crystal, space group, case, observed, method, remark, result
La3Sc, Imm2, "(100) surface, 7.2 Å film", -, DFT-PBEsol, -, work function 2.85 eV
Sc2GeSiO7, Cm, -, -, SevenNet-0+D3(BJ) (machine-learned potential), -, mean atomic volume 12.1 Å3/atom
CoCl2, P-3m1, -, "CoCl2 (R-3m): ordered moment = 3 μB (for Co, neutron diffraction)", rev-vdW-DF2, -, largest single-site spin moment (m_max) 2.481 Bohr magnetons
HfZrTi2O8, Pm, "neutral zirconium-on-titanium antisite defect (site 1 of 2), 24-atom supercell", -, DFT-PBE, -, average outward breathing displacement of the defect's nearest neighbours 0.099 angstrom; largest atomic shift in the host crystal 0.485 angstrom
Ca6SnGeO2, Fm-3m, -, -, r2SCAN+rVV10, doubtful: it includes the strain energy of another functional's geometry, enthalpy of mixing ΔH_mix from the Pm-3m end members Ca3SnO and Ca3GeO 5.394 meV per atom
hcp Ag, P63/mmc, "(0001) surface, 4.7 Å film", -, DFT (r2SCAN), -, DOS within ~0.2 eV of EF 0.278 states/eV per atom
Ba3BAsO3, P63/mmc, "neutral copper interstitial defect, 32-atom supercell", -, PBE+D3(BJ), doubtful, total spin magnetic moment of the cell 0.200 Bohr magnetons; largest single-site spin moment (m_max) 0.101 Bohr magnetons
Mg5ZnO6, C2/m, -, -, SevenNet-l3i5 (machine-learned potential), -, E_f -2.47 eV atom⁻¹
InAlO3, R3c, -, -, RPBE, doubtful: it includes the strain energy of another functional's geometry, E_f -1.99 eV atom⁻¹
(100)-oriented Fe2Ni surface, C2/m, 18.4 Å thin film, -, DFT (r2SCAN), doubtful: it includes the strain energy of another functional's geometry, surface energy σ 2.16 J/m2
ordered Ta0.5Nb0.5C, R-3m, "substitutional scandium impurity at the tantalum site, 1 out of 8", -, PET-OMat-S (machine-learned potential), -, substitution energy E_sub -0.92 eV
Sn4S5Se3, Cm, "neutral S vacancy (site 1 of 4), 24-atom cell, from the pure elements", -, DFT-PBEsol, -, formation enthalpy 1.54 eV
(110)-oriented CrAu4 surface, I4/m, 13.8 Å thin film, -, DFT-PBE, -, avg. NN distance rNN 2.825 angstrom; film thickness t from the outermost nuclear positions 12.59 angstrom; shortest interatomic distance d_min 2.765 angstrom
VWSi4, C2/m, "(110) surface, 8.8 Å film", -, DFT (LDA), -, calculated band gap Eg 0.00 eV
MgCd2ZnTe4, Amm2, -, -, PET-OMat-S (machine-learned potential), -, mean atomic volume 34.1 Å3/atom
(100)-oriented ordered Ga0.4Al0.6Sb surface, C2, 19.4 Å thin film, -, DFT-PBEsol, -, ionization energy 4.63 eV
ordered Sr0.5Ca0.5Br2, R-3m, -, -, DFT-PBE, -, E_f -2.15 eV atom⁻¹
(001)-oriented RuSbS surface, P21/c, 8.6 Å thin film, -, DFT-PBEsol, -, surface energy σ 1.28 J/m2
Ti3MoAl8, Imm2, "neutral aluminum vacancy (site 1 of 8), 24-atom cell, chemical potentials of the pure elements", -, DFT-PBEsol, -, formation enthalpy 1.97 eV
Sn2Pb3Ge3Te2Se6, Cm, -, -, rVV10, doubtful: the cell and its end members may not have kept one structure, enthalpy of mixing ΔH_mix from the Pm end members SnGe3TeSe3 and SnPb3TeSe3 36.04 meV per atom
orthorhombic CaCl2, Pnnm, -, "formation enthalpy = -795 kJ/mol, or -2.75 eV/atom (standard enthalpy, from Born-Haber cycle data)", PET-OMat-S (machine-learned potential), -, E_f -2.59 eV atom⁻¹
rutile ZnF2, P42/mnm, -, "a = 4.7, c = 3.13 Å (rutile), density = 4.95 g/cm³ (tetragonal)", DFT-PBE, -, unit-cell parameter a 4.803 angstrom; unit cell dimension c 3.185 angstrom; D_calc 4.673 g/cc; avg. NN distance rNN 2.067 angstrom; shortest interatomic distance d_min 2.067 angstrom
NbWS2Se2, Cm, -, -, PBE+D3(BJ), -, average layer spacing d_avg 6.027 angstrom
O1-CoO2, P-3m1, -, -, rev-vdW-DF2, -, magnetization M 0.22 Bohr magnetons per atom
(110)-oriented chalcopyrite CuGaSe2 surface, -, 10.1 Å thin film, bulk CuGaSe2 (I-42d): band gap = 1.6 eV, HSEsol, -, calculated band gap Eg 1.87 eV
cubic AlP, -, "neutral aluminum-on-phosphorus antisite defect, 54-atom supercell", -, DFT-PBE, -, average outward breathing displacement of the defect's nearest neighbours 0.151 angstrom; largest atomic shift in the host crystal 0.151 angstrom
CdHg5SeS5, Pm, -, -, DFT-PBE, -, E_f -0.24 eV atom⁻¹
Au, -, "(311) film, about 9 Å thick, with Al for the outermost Au", -, DFT (LDA), -, DOS within ~0.2 eV of EF 0.370 states/eV per atom
fcc Ti, -, -, "Ti (fcc, Fm-3m): a = 4.116 Å (film, nanostructure, nanocrystalline, ECR plasma sputtered on NaCl, X-ray and electron diffraction)", DFT-PBEsol, -, unit-cell parameter a 4.054 angstrom
Ta3Te2S4, -, sheet, -, DFT-PBE, doubtful: it includes the strain energy of another functional's geometry, E_f -0.79 eV atom⁻¹
rutile VO2, P42/mnm, -, -, AM05, -, magnetization M 0.33 Bohr magnetons per atom
Mg3Zn3S5Se, P3m1, "substitutional antimony impurity at the zinc site (site 1 of 3), 1 out of 12", -, RPBE, doubtful: it includes the strain energy of another functional's geometry, substitution energy E_sub 3.08 eV